First-principles data

Task: estimate the HSE06 hybrid DFT result for ScSbS3 (space group P21/m).
Answer: calculated band gap 1.33 eV

Task: estimate the HSE06 hybrid DFT result for BaSb₂F₁₂ (space group P-1).
Answer: calculated band gap 7.38 eV

Q: What does HSE06 hybrid DFT give for Hf₃Zr₄GeO₁₆ (space group P-42m)?
A: The density is 7.77 g/cm³ and the energy above competing phases is 25 meV/atom.

Q: What does r2SCAN+rVV10 give for ordered MgSe₀.₇₅S₀.₂₅ (space group R-3m)?
A: The shear modulus is 50 GPa and the Young's modulus is 122 GPa.

Q: What does r2SCAN meta-GGA give for TbPoF (space group P2₁3)?
A: The density is 9.14 g/cm³ and the energy above competing phases is 105 meV/atom.

Q: What does r2SCAN meta-GGA give for Ag3SbS4 (space group Pmn21)?
A: The density is 4.92 g/cm³, the energy above competing phases is 9 meV/atom and the cohesive energy is 3.05 eV/atom.

Q: What does r2SCAN+rVV10 give for Zn₂InOF₅ (space group Cmmm)?
A: The volume is 12.1 Å³/atom.

Q: What does HSE06 hybrid DFT give for Ba₃Sr₃Ag₄Te₁₄ (space group P-3)?
A: The calculated band gap is 1.01 eV.

Q: What does r2SCAN meta-GGA give for V₂CH (space group R-3m)?
A: The density is 5.67 g/cm³, the energy above competing phases is 7 meV/atom and the states at Fermi level is 0.53 per eV per atom.

Task: estimate the r2SCAN+U result for Fe4Sb2O9 (space group Pbam).
Answer: net magnetic moment 0.00 μB/atom

Task: estimate the r2SCAN meta-GGA result for tetragonal PbTeO₃.
Answer: net magnetic moment 0.00 μB/atom

Task: estimate the r2SCAN meta-GGA result for TiWRe₂ (space group Fm-3m).
Answer: mean ε2 of the transitions between bands from 800 to 2500 nm 47.1, mean absorption of a small sphere in water from 700 to 1350 nm 2.2 μm² per μm³ and mean absorption of a small sphere in water from 400 to 700 nm 9.7 μm² per μm³

Task: estimate the r2SCAN meta-GGA result for ordered Ga₀.₅Al₀.₅N (space group Pmc2₁).
Answer: volume 10.9 Å³/atom

Task: estimate the r2SCAN meta-GGA result for ZrH₃ (space group Pm-3n).
Answer: shear modulus 71 GPa and Young's modulus 183 GPa

Q: What does r2SCAN meta-GGA give for Nb₂Cr₂C₃(31-1) surface (space group C2/m)?
A: The surface energy is 1.90 J/m2.

Q: What does r2SCAN meta-GGA give for Li₅MgZnAs₃ (space group Cm)?
A: The volume is 17.0 Å³/atom.

In the lab, DyCu4Ag (F-43m) shows a saturation moment per atom of 1.47 μB (AuBe5 type, polycrystal, 4.2 K, extrapolated to infinite field, Faraday magnetization).
Q: What does DFT (PBEsol) give for DyCu₄Ag (space group F-43m) (remark: 4f moments left out)?
A: The net magnetic moment is 0.00 μB/atom.

Task: estimate the Boltzmann equation in r2SCAN result for Sm₃O₃(PO₄) (space group C2/m) (temperature: 300).
Answer: mean width of the phonons, as a share of their frequency, in r2SCAN at 300 K 1.8 % and share of the lattice thermal conductivity that is tunnelling between modes at 300 K by the Boltzmann equation in r2SCAN 21.35 %

Q: What does r2SCAN+DMFT at 600 K with a fixed double counting give for Mg₂Fe₃GeSi₂N₈ (space group P1) (remark: sensitive to the assumed scattering)?
A: The paramagnet's power factor at 600 K by DMFT is 0.0 μW/(cm K²).

Q: What does HSE06+D3 give for AgSi₂As₃ (space group Cmc2₁)?
A: The static dielectric constant is 13.3.

Task: estimate the r2SCAN meta-GGA result for ordered Ge₀.₇₅Si₀.₂₅ (space group P-4m2).
Answer: formation energy 0.01 eV/atom

Task: estimate the r2SCAN meta-GGA result for WPtBe₄ (space group F-43m).
Answer: calculated band gap 0.00 eV

In experiments on Cu2Se (F-43m), the volume is 16.60 Å³/atom (diffraction).
Task: estimate the r2SCAN+rVV10 result for Cu₂Se (space group Pca2₁).
Answer: volume 16.3 Å³/atom

Q: What does r2SCAN meta-GGA give for LiSc7B8O4 (space group P-3m1)?
A: The volume is 10.3 Å³/atom.